First-principles data

Q: What does vdW-DF-cx give for K2NiF4-type Ca2SiO4 [I4/mmm]?
A: The harmonic average of the effective mass of holes over crystal directions is 1.150 m0.

Task: estimate the GGA-PBEsol result for ZrHfMoSi6 [P2].
Answer: formation energy from the elements -0.59 eV per atom

Task: estimate the revPBE result for TaNbV2O10 [Pm] (+2% uniaxial strain along [010]).
Answer: harmonic average of the effective mass of holes over crystal directions 2.397 m0

Task: estimate the GFN1-xTB (tight binding) result for 3C-Ag.
Answer: mean atomic volume 18.9 Å³ per atom
In the lab, it shows a volume of 17.06 Å³/atom (diffraction).

Task: estimate the rigid-ion Morse (force field) result for BaCaTi2O6 [P4/mmm].
Answer: mean atomic volume 12.1 Å³ per atom

Q: What does GGA-PBEsol give for Sc4Al3N7 [Immm] (-1.2% biaxial strain in the (001) plane)?
A: The cell length a is 2.986 Å, the length of lattice vector b is 4.314 Å, the lattice constant c is 21.35 Å, the density ρ is 4.333 g/cm3, the avg. NN distance r_NN is 2.095 Å and the smallest first-neighbour distance of aluminum is 2.019 Å.

Task: estimate the WC result for B2 FeCo [Pm-3m].
Answer: density of states within about 0.2 eV of the Fermi energy 0.802 states/eV per atom, Fermi-surface average of v_F 3.335 10⁵ m/s, spin polarization near the Fermi level -63.51 % and maximum local spin moment 2.784 μ_B
In experiments on it, the ordered moment is 3 μB (B2, for Fe, ordered alloy, approximate value, polarised neutron diffraction).

Task: estimate the GGA-PBE result for CoAl2 [P-3m1] (spins ferromagnetic).
Answer: total magnetic moment per atom 0.17 μ_B/atom

Q: What does GGA-PBE give for Ni3Cu3Sn2 [Pm] (-1% uniaxial strain along [100])?
A: The cell length a is 4.513 Å, the length of lattice vector b is 4.352 Å, the lattice constant c is 5.564 Å, the density ρ is 9.181 g/cm3, the avg. NN distance r_NN is 2.578 Å and the smallest first-neighbour distance of copper is 2.545 Å.

Task: estimate the GGA-PBEsol result for a sheet of AlVTe4 (+1.6% biaxial strain in its plane).
Answer: density of states within about 0.2 eV of the Fermi energy 0.588 states/eV per atom, spin polarization near the Fermi level 41.56 %, maximum local spin moment 0.989 μ_B, strain energy E_s 3.987 meV per atom and average in-plane stress σ_2D (+ tensile, − compressive) 1.080 N/m

Q: What does HSE06@PBE give for Sn2S3Se [P3m1]?
A: The calculated minimum direct band gap is 1.648 eV.

Task: estimate the LDA result for TiO2 [P3221] (+0.75% biaxial strain in the (0001) plane).
Answer: harmonic average of the effective mass of holes over crystal directions 1.978 m0
As measured, unstrained TiO2 (anatase, I41/amd) has a hole mass of 0.8 m_e.

Q: What does PBE+D3(BJ) give for In4AlGaSe3S3 [Cm]?
A: The cell length a is 11.28 Å, the length of lattice vector b is 3.903 Å, the lattice constant c is 13.77 Å, the density ρ is 5.203 g/cm3, the avg. NN distance r_NN is 2.544 Å and the β angle of the conventional unit cell is 110.6 degrees.

Q: What does GGA-PBE give for L10 NiFe [P4/mmm] (-1.5% biaxial strain in the (100) plane)?
A: The total magnetic moment per atom is 1.57 μ_B/atom.
In experiments on unstrained Fe0.5Ni0.5 (alloy, Fm-3m), the saturation moment per atom is 1.56 μB (single crystal, 300 K, disordered, volume magnetization).

Q: What does r2SCAN+D3(BJ) give for β-PbO2 (remark: doubtful: the gap is so narrow that the bands may be crossed or inverted)?
A: The calculated minimum direct band gap is 0.472 eV.

Task: estimate the PBE0@PBE result for Cd2Zn2STe3 [Cm] (on the lattice of Mg2Zn2STe3).
Answer: calculated minimum direct band gap 2.062 eV